rhombohedral aluminum carbide was studied in r2SCAN, averaged at 300 K, over all directions, where its mean hole mass equals 1.85 mₑ.
Within r2SCAN+rVV10, Y$_3$AlN$_2$(10$\bar{1}$0) surface in #194 is found to have a work function of 2.77 eV.
Within DFT-r2SCAN, the (11$\bar{1}$) surface plane of BaTi$_5$O$_{11}$ (barium pentatitanate) in #14 is found to have a surface energy of 0.93 J/m².
Within DFT-r2SCAN, LaMg$_6$Zn$_2$ in #123 is found to have a volume of 22.6 Å³ per atom.
Within DFT-r2SCAN, fluorine dissolved at low concentration in Hf$_2$AlN MAX phase is found to have a heat of solution of F on N's site of -1.66 eV, a heat of solution of F on N's site at saturation of 3.31 eV and a change of volume by one atom of F on N's site of 1.8 Å³.
Within DFT-r2SCAN, Y3MoO6 in R-3 is found to have a density of 5.39 g/cm³, an energy above competing phases of 90 meV/atom and a cohesive energy of 6.84 eV/atom.
Cu2CdGeSeS3 in Cm was studied in DD-r2SCANH with spin-orbit coupling, where its calculated band gap equals 1.34 eV.
Within DFT-HSE06, Ti3W2O12 in Pbcn is found to have an electronic permittivity of 4.09, a lowest optical vibration at Γ of 50 cm⁻¹ and a highest vibration at Γ, with the longitudinal shift of 1067 cm⁻¹.
Within DFT-r2SCAN, Y$_2$FeC$_4$ in #72 is found to have an elongation of the equilibrium shape of 1.44, a flatness of the equilibrium shape of 1.28, a share of the equilibrium shape on its main form of face of 38 %, a mean surface energy of the equilibrium shape of 1.34 J/m², a formation energy of a 5 nm particle of -0.200 eV per atom and a sphericity of the equilibrium shape of 0.87.
Within DFT-HSE06, BiIn17Mo3O36 in P1 is found to have a volume of 12.5 Å³ per atom.
Nd$_3$P$_2$Te(11$\bar{2}$0) surface in #164 (slab: large) was studied in RPBE, where its adsorption energy of H by RPBE equals -0.535 eV.
ZrNbN$_2$ in #194 was studied in DFT-r2SCAN, where its volume equals 11.3 Å³ per atom.
Ge4TeSe3 in R3m was studied in r2SCAN+rVV10, where its volume equals 24.4 Å³ per atom.
Within DFT-r2SCAN, interstitial nitrogen ($\mathrm{N_{i}}$) in Pd$_6$Ag$_3$Te in #11 is found to have a binding energy of one added N atom of -2.18 eV, a volume that one added N atom takes up of 10.4 Å³ and a change of the cell's net moment with one N atom added of 0.00 μB.
Within DFT-r2SCAN, Tb$_4$PdZn$_3$ in #123 is found to have a volume of 22.2 Å³ per atom.
HoZrPt6 in Fm-3m was studied in DFT-r2SCAN, where its formation energy equals -1.14 eV per atom.
LiSr$_7$Al$_{16}$Si$_{16}$O$_{64}$ in #1 was studied in DFT-PBEsol, where its density equals 2.95 g/cm³, its energy above competing phases equals 30 meV/atom and its states at Fermi level equals 0.18 per eV per atom.
PdIn15Se16S8 in P1 was studied in r2SCAN+rVV10, where its volume equals 32.1 Å³ per atom.
Within DFT-r2SCAN, the (011) surface plane of MgSeO$_4$ (magnesium selenate) in #63 is found to have a surface energy of 0.57 J/m².
Within DFT-r2SCAN, TbZn3P3 in P63/mmc is found to have a volume of 19.4 Å³ per atom.
Within r2SCAN+rVV10, Mg$_3$CdTe$_4$(114) surface in #115 is found to have an ionization energy of 5.93 eV.
ZnSiBi$_2$(100) surface in #122 was studied in DFT-r2SCAN, where its work function equals 4.31 eV.
Within DFT-r2SCAN, the (011) surface of Tc3Fe9Co in P1 is found to have a surface energy of 2.71 J/m².
CsCl-type ScCo(110) surface (no spin) was studied in DFT-r2SCAN, where its surface energy equals 2.04 J/m².
Within r2SCAN+rVV10, GdAg$_3$Br$_6$(100) surface in #5 is found to have a surface energy of 0.29 J/m².
The (010) surface of Ag2ZnGeTeS3 in Cm was studied in DFT-r2SCAN, where its surface energy equals 0.38 J/m².
BaCu4Ge2 in R-3m was studied in DFT-r2SCAN, where its formation energy equals -0.22 eV per atom.
HoGa$_3$ in #194 was studied in r2SCAN+rVV10, where its volume equals 18.4 Å³ per atom. Measurements on HoGa3 (Pm-3m) find a volume of 18.87 Å³/atom (diffraction).
Within r2SCAN+rVV10, the (001) surface of RbLiS in P4/nmm is found to have an ionization energy of 2.46 eV.
Ta$_2$ZnGa$_2$Al$_3$(111) surface in #115 was studied in DFT-r2SCAN, where its surface energy equals 1.93 J/m².
Within DFT-HSE06, LiSAF (LiSAF) is found to have a calculated least direct gap of 9.88 eV and a calculated band gap with spin-orbit coupling of 9.84 eV. In the lab, LiSrAlF6 (P-31c) shows an optical gap of 10.4 eV (optical absorption edge).
Within RPBE, the (001) surface of Y2AlGe in Amm2 (remark: on the first side of (001), with the saddle 1.07 eV below the gas) is found to have a barrier to splitting gaseous CO2 in RPBE of 0.00 eV.